* tetraphosphorus nonasulfide [No. 14], uniaxial strain ε = +2% along [100]: HSE06+D3(BJ) calculated bandgap 3.5 eV
* Mo3GaC2 [No. 194]: PBEsol elastic modulus C33 359.2 GPa, elastic modulus C44 128.3 GPa, Poisson's ratio (Hill) 0.292, longitudinal acoustic velocity (polycrystalline average) 6.716 km s⁻¹, shear sound speed (polycrystalline) 3.640 km s⁻¹, Debye temperature (elastic) 526.0 K
* L21 ZrCo2Ga: r2SCAN volume 14 Å³/atom
* NiAl5 [P-3m1]: r2SCAN density of states N(E) averaged over approximately E_F ± 0.2 eV 0.368 states/eV per atom, shear modulus (VRH average) 44.78 GPa, polycrystalline Young's modulus (Hill) 117.9 GPa, elastic modulus C11 164.3 GPa, elastic modulus C12 83.47 GPa, elastic modulus C13 68.57 GPa
* YAgSe2 [No. 166], at the lattice parameters of ScAgSe2: PBEsol effective mass of electrons 0.73 m0
* TaRhNiZn [No. 119], at the lattice parameters of TaRhPtZn: PBEsol largest local magnetic moment (spin contribution) 0.000 μ_B
* Cu12Zn3Sn [P4/mmm], at 8 GPa: PBEsol volume 12 Å³/atom
* C6H8O4 [No. 1], at a pressure of 2 GPa: r2SCAN+D3(BJ) largest O–ligand distance in the first coordination shell 1.440 Å
* MgPd5Zn2 [I4/mmm]: GAM volume 16 Å³/atom
* Ga4BN2As3 [R3m], on the lattice of Ga4BN2P3: PBEsol density of states N(E) averaged over approximately E_F ± 0.2 eV 0.186 states/eV per atom
* MnRu [No. 74]: r2SCAN magnetic moment 1.8 μB per atom
* tetragonal thallium indium diselenide: r2SCAN volume 29 Å³/atom; vs measured: volume = 27.90 Å³/atom (diffraction)